First-principles data

At the DFT-r2SCAN level, GaFe3Te2 (P6_3/mmc) shows an elastic shear modulus of 18 GPa and a Young's modulus (Y) of 45 GPa.
At the DFT-r2SCAN level, Zn9In(CN2)10 (P1) (no spin) shows a cell volume per atom of 13.2 Å^3/atom.
According to r²SCAN+rVV10, SnZnAg2S4 (Pm) has a crystal density of 5.35 g/cm3, an energy relative to the most stable decomposition products of 76 meV per atom and an energy of cohesion of 3.39 eV per atom. Experimentally, SnZnAg2S4 (pirquitasite, I-4) has a density of 4.822 g/cm³ (X-ray density, natural mineral).
At the r²SCAN+rVV10 level, alpha-Pt2Si shows a cell volume per atom of 15.3 Å^3/atom. Experimentally, it has a volume of 15.49 Å³/atom (diffraction).
According to DFT-PBEsol, Hf2CuGe2PS (P4/nmm) has a crystal density of 9.42 g/cm3, an energy relative to the most stable decomposition products of 5 meV per atom and an electronic density of states at the Fermi level N(EF) of 0.17 per eV per atom.
According to DFT-r2SCAN, the tau-AlMn(110) surface has a surface energy γ of 1.79 J m-2.
At the DFT-HSE06 level, Nb7LiO12 (P2_1/c) shows a theoretical E_gap of 0.64 eV.
At the DFT-r2SCAN level, Ti3SiB4 (P6_3/mmc) shows a crystal density of 4.35 g/cm3, an energy of cohesion of 6.41 eV per atom and an electronic density of states at the Fermi level N(EF) of 0.217 per eV per atom.
At the DFT-HSE06 level, ZnSeO3 (Pnma) shows a theoretical E_gap of 5.18 eV.
According to G0W0 with the Bethe-Salpeter equation (from r²SCAN), Ca4H8N2 (Cm) has a lowest direct exciton energy (G0W0+BSE) of 4.10 eV and a theoretical exciton binding energy Eb accounted for in the optical band gap of 0.86 eV.
At the DFT-r2SCAN level, ZrGeTe (P4/nmm) shows a crystal density of 6.76 g/cm3, an energy of cohesion of 4.84 eV per atom and an electronic density of states at the Fermi level N(EF) of 0.216 per eV per atom. Measurements on it find a density of 7.51 g/cm³ (tetragonal, directly measured, not X-ray).
At the vdW-DF-cx level, Pd2BiTe3 (Cm) shows a theoretical E_gap of 0.00 eV.
At the DD-r²SCANH with spin-orbit coupling level, AgIn5Hf2B8O24 (R-3) shows a theoretical E_gap of 4.54 eV.
At the DFT-r2SCAN level, L21 InCu2Y shows a crystal density of 7.66 g/cm3, an energy relative to the most stable decomposition products of 42 meV per atom, an energy of cohesion of 3.94 eV per atom and an electronic density of states at the Fermi level N(EF) of 0.33 per eV per atom.
According to RPBE, Ni4O3 (Pm-3m) (remark: on (100)) has an E_pzc from RPBE of -0.90 V and an EDL capacitance calculated with the RPBE functional of 13.1 μF/cm².
At the r²SCAN+rVV10, against HSE06's band edges level, interstitial H in Se4S (P3221) (remark: relaxed again to a volume 9% smaller than its try's) shows a donor transition level below the conduction band minimum of 0.99 eV, an acceptor ionization energy of 0.89 eV, a depth of the defect's deepest level from the nearer band edge of 0.89 eV and a defect formation energy of interstitial hydrogen in the +1 charge state for EF at the top of the valence band of 0.81 eV.
At the r²SCAN+rVV10 level, Sr4MgSiTe2Se (P4/nmm) shows a formation enthalpy of -1.57 eV per atom.
According to DFT-r2SCAN, the V2Ca3O8(011) surface (Fddd) (remark: perhaps lowered by a distortion) has a surface energy γ of 1.00 J m-2.
According to r²SCANh, Ti7ThRb32O32 (P1) has a formation enthalpy of -2.20 eV per atom.
According to DFT-HSE06, MnCoCa2Si2O10 (P-1) has a magnetization M of 0.00 μB/atom.
At the DFT-r2SCAN level, TcV2 (P-3m1) shows an elastic shear modulus of 96 GPa and a Young's modulus (Y) of 254 GPa.
According to r²SCAN+U, Mo2Ba3O9 (R-3c) has an electronic contribution to the dielectric constant of 4.11, a lowest Γ-point optical vibrational wavenumber of 58 cm^-1 and a highest phonon frequency at Γ with the non-analytical term correction of 845 cm^-1.
According to r²SCAN+D4, Lu2Te3 (R-3m) has an elastic shear modulus of 16 GPa and a Young's modulus (Y) of 40 GPa.
At the DFT-r2SCAN level, Zr2HfMgN4 (P4_2/mmc) shows a formation enthalpy of -1.82 eV per atom.
At the derived from HSE06, and from the study of doping limits (r²SCAN+rVV10, against HSE06's band edges) level, Sn2CdBeAs4 (I-42m) shows an energy span from the hole-doping limit to the electron-doping limit of 1.15 eV.
According to DFT-r2SCAN, the Os2Ti4O(110) surface (Fd-3m) has a surface energy γ of 2.32 J m-2.
At the r²SCAN+rVV10, with faces that a learned potential relaxed and DFT didn't level, Ga2Ru3As5 (I-43m) shows an E_form of a 5 nm particle from MLFF-relaxed slabs not re-relaxed in DFT of -0.153 eV per atom.
At the DFT-r2SCAN level, Ni9Si2As (P4/mmm) shows a bulk modulus K of 229 GPa.
According to DFT-r2SCAN, Ga11Os20Hf14 (I4/m) has a theoretical E_gap of 0.00 eV.
According to DFT-r2SCAN, OsWV3Hf (R3m) has an elastic shear modulus of 99 GPa and a Young's modulus (Y) of 260 GPa.
At the r²SCAN+rVV10, harmonic level, SnP3 (R-3m) (element: Sn) shows a lowest zone-center optical phonon frequency from r2SCAN (imaginary modes shown as negative) of 75 cm^-1, a r2SCAN maximum zone-center phonon frequency without the nonanalytic correction of 406 cm^-1, a lowest r2SCAN vibrational frequency among modes that double the unit cell (negative for an imaginary mode) of 47 cm^-1, a phonon ω_min (r2SCAN, negative if imaginary, else 0) of 0 cm^-1, a maximum phonon frequency (r2SCAN) of 415 cm^-1 and a r2SCAN phonon frequency averaged over all modes of 231 cm^-1.
At the DFT-HSE06 level, trirutile Ta2NiO6 shows a cell volume per atom of 11.3 Å^3/atom. When it is measured, the volume is 11.33 Å³/atom (diffraction).